## CaMn2P2 in I4/mmm, spins alternating (100) planes
DFT (PBEsol) results
volume: 14 Å3/atom

## ordered Hf0.5Zr0.5O2 in I41/a, -0.5% biaxial strain in the (001) plane
DFT (PBEsol) results
volume: 11 Å3/atom

## PdSnBiSb in Pm
PBEsol+DMFT results
largest long-lived d-shell local moment in the paramagnetic state: 0.019 Bohr magnetons
max. instantaneous d moment: 0.698 Bohr magnetons
quasi-particle mass in units of the bare band mass: 1.011

## Hf4AuCdC2 in P-6m2
TM results
electronic DOS in a window of about ±0.2 eV centered on the Fermi energy: 0.530 states/eV per atom

## C2H6Hg in P21/c
HSE06+D3 results
volume: 11 Å3/atom

## Hf2Sn in I4/mmm, -1.5% biaxial strain in the (001) plane
r²SCAN+SOC results
average band velocity magnitude at EF: 3.258 10⁵ m/s
strain energy per atom: 6.595 meV/atom
mean in-plane stress σ∥ (positive = tensile): -3.305 GPa

## C4H8N2O2Se in P-1
r²SCAN+D4 results
remark: doubtful
CBM effective mass: 3.82 m₀

## Sn3ZrSSe7 in Cm
r²SCAN+rVV10 results
volume: 26 Å3/atom

## W5MoN6 in P3m1, -2% biaxial strain in the (0001) plane
r²SCAN+SOC results
electronic DOS in a window of about ±0.4 eV centered on the Fermi energy: 0.613 states/eV per atom

## InAl3BAs5 in R3m
AM05 results
calculated energy band gap: 0.0 eV

## urea (CH4N2O) in P-421m, at 1 GPa
r²SCAN+D3(BJ) results
volume: 8 Å3/atom
lab value: CH4N2O (P-421m) at ambient pressure: volume 9.11 Å³/atom (293 K, diffraction)

## ScNb2In3 in Cmmm
r2SCAN meta-GGA results
enthalpy of formation: -0.2 eV per atom

## RhCu7 in P-6m2, at 10 GPa
SevenNet-l3i5 (machine-learned potential) results
volume: 13 Å3/atom

## In5GaSb5As in P3m1
PET-OMAD-S (machine-learned potential) results
compression modulus: 45 GPa

## C12H16CdN2O8 in C2/m
r²SCAN+D3(BJ) results
volume: 9 Å3/atom
lab value: volume 9.86 Å³/atom (293 K, diffraction)

## Li2AgF3 in P-3m1, at 1.5 GPa
DFT (PBEsol) results
volume: 10 Å3/atom